r2SCAN+U run on (02-1)-oriented Zr9VO20 surface (P1, no. 1) finished: surface energy per unit area = 1.2 J/m²
PBEsol run on Ni3Pt4 (R3) finished: formation enthalpy = 0.0 eV per atom
r2SCAN run on Zr2Zn3Ga (R-3m, no. 166) finished: net magnetic moment μ = 0.0 μB per atom
r2SCAN run on Al2Ge2O7 (C2/c) finished: elongation ratio of the Wulff shape = 1.141, ECS flatness = 1.07, proportion of the equilibrium particle surface occupied by the dominant facet type = 36 %, average surface energy of the equilibrium crystal shape = 1.33 J/m², E_f of a 5 nm nanoparticle = -2.352 eV per atom, degree of sphericity of the equilibrium crystal habit = 0.92
r2SCAN run on (102)-oriented FeCoB2 surface (Pmc21, no. 26) finished: F adsorption energy (r2SCAN) = -0.96 eV
r2SCAN+rVV10 run on thallium calcium chloride (Cmcm, no. 63) finished: formation enthalpy = -2.2 eV per atom
r2SCAN run on Sc3Cu4Ge4 (Immm, no. 71) finished: crystal density = 6.52 g/cm³, energy relative to competing phases = -38 meV/atom, cohesive energy = 4.54 eV per atom, DOS at the Fermi level = 0.20 per eV per atom
r2SCAN run on LiMgNbO4 (P4322, no. 95) finished: compression modulus = 117 GPa
r2SCAN run on Cu2O (Pn-3m) finished: crystal density = 6.20 g/cm³, cohesive energy = 4.02 eV per atom; vs measured: density = 6 g/cm³ (cubic, 298 K), cohesive energy = 3.77 eV per atom (heats of formation)
r2SCAN run on Ruddlesden-Popper Sr3Cr2O7 (I4/mmm, no. 139) finished: volume per atom = 12 Å³ per atom
r2SCAN run on (12-1)-oriented Sc11Nb3O24 surface (P1, no. 1) finished: semi-local DFT electron affinity (EA) = 3.31 eV, ionisation energy I at the semilocal level = 7.03 eV
r2SCAN run on Ga2MoO6 (P42/mnm, no. 136) finished: formation enthalpy = -2.0 eV per atom
r2SCAN run on Zr3S (Cmcm, no. 63) finished: volume per atom = 20 Å³ per atom
band alignment (HSE06, as a correction to r2SCAN) run on (310)-oriented bismuth metasilicate surface (Cmc21, no. 36) (remark: about 1.4 eV less on a face of like energy) finished: HSE06 hole injection barrier from InP = 1.71 eV
r2SCAN run on BiZr4Te3 (Pmmn) finished: crystal density = 7.41 g/cm³, energy relative to competing phases = 13 meV/atom, cohesive energy = 4.87 eV per atom, DOS at the Fermi level = 0.59 per eV per atom
r2SCAN+U run on Y2MnSe4 (Fd-3m) finished: maximum on-site magnetic moment = 4.47 μB, μ_0M_s = 0.00 T, energy gain of the FM state over the most stable alternative spin configuration = -1 meV per magnetic atom
r2SCAN+U run on BaVSi2O7 (Cmcm) finished: calculated E_gap = 2.8 eV
r2SCAN run on antiperovskite Ca3PbO (Pm-3m), (110) surface (remark: may be polar) finished: surface energy per unit area = 1.3 J/m²
r2SCAN+rVV10 run on barium zirconate (I4/mcm, no. 140) finished: shear modulus μ = 97 GPa, modulus of elasticity in tension = 242 GPa; vs measured: BaZrO3 (Pm-3m): shear modulus = 97.2 GPa (polycrystal, 96% dense, 298 K), Young's modulus = 240.5 GPa (polycrystal, 96% dense, 298 K)
r2SCAN run on potassium orthovanadate (I-42m, no. 121) finished: formation enthalpy = -2.3 eV per atom
r2SCAN run on HfIrCu (Imma, no. 74) finished: volume per atom = 15 Å³ per atom
r2SCAN+rVV10 run on Hg8Cd3PtTe8S4 (Cm) finished: crystal density = 7.46 g/cm³, energy relative to competing phases = 124 meV/atom, cohesive energy = 2.24 eV per atom
r2SCAN+rVV10 run on La5Sn2Ge (Pbam, no. 55) finished: crystal density = 6.32 g/cm³, energy relative to competing phases = 21 meV/atom, cohesive energy = 4.87 eV per atom, DOS at the Fermi level = 0.51 per eV per atom
r2SCAN+rVV10 run on Mg3ZnSe4 (P-43m) finished: elongation ratio of the Wulff shape = 1, ECS flatness = 1, proportion of the equilibrium particle surface occupied by the dominant facet type = 100 %, average surface energy of the equilibrium crystal shape = 0.608 J/m², E_f of a 5 nm nanoparticle = -1.155 eV per atom, degree of sphericity of the equilibrium crystal habit = 0.90
the study of doping limits (r2SCAN, against HSE06's band edges) run on olivine-type Mg2SnS4 finished: n-type doping limit (E_CBM − E_F) = 0.55 eV, p-type dopability limit above the valence band edge = 0.95 eV
HSE06 run on KSrBiWO6 (P42/nnm, no. 134) finished: calculated E_gap = 2.8 eV
r2SCAN run on Ni6PtSb (Fm-3m, no. 225) finished: volume per atom = 12 Å³ per atom
HSE06 run on aluminum antimonide finished: calculated E_gap = 1.8 eV; vs measured: band gap = 1.58 eV (indirect)
r2SCAN run on (013)-oriented WMnB2 surface (Amm2, no. 38) finished: surface energy per unit area = 3.0 J/m²
r2SCAN run on V6CoSi (Pm-3, no. 200) finished: net magnetic moment μ = 0.0 μB per atom
r2SCAN run on LaPd2Al2 (P4/nmm), (101) surface finished: surface energy per unit area = 1.4 J/m²
r2SCAN run on (100)-oriented Co6Ge2Si surface (Amm2, no. 38) finished: workfunction = 4.4 eV